crystal, space group, case, observed, functional, remark, highest phonon wavenumber at q = 0 (without LO–TO splitting) [cm⁻¹]
COS, No. 160, -, "COS (R3m): highest zone-centre phonon = 2004 cm⁻¹ (film, 65 K, infrared transmission at normal incidence)", PET-OMat-S+D3(BJ) (machine-learned potential), without LO-TO splitting, 2027
Mg3Y2Mn, No. 123, -, -, r²SCAN, doubtful: it relaxed to a cell whose proportions differ from the given one's by over 8%; without LO-TO splitting, 245
SrNi2As2, I4/mmm, "+3% biaxial strain in the (100) plane, other dimensions held", -, MACE-MPA-0 (machine-learned potential), without LO-TO splitting, 180
ZnGa2SiAs4, I-42m, -2% biaxial strain in the (100) plane, -, r²SCAN, without LO-TO splitting, 397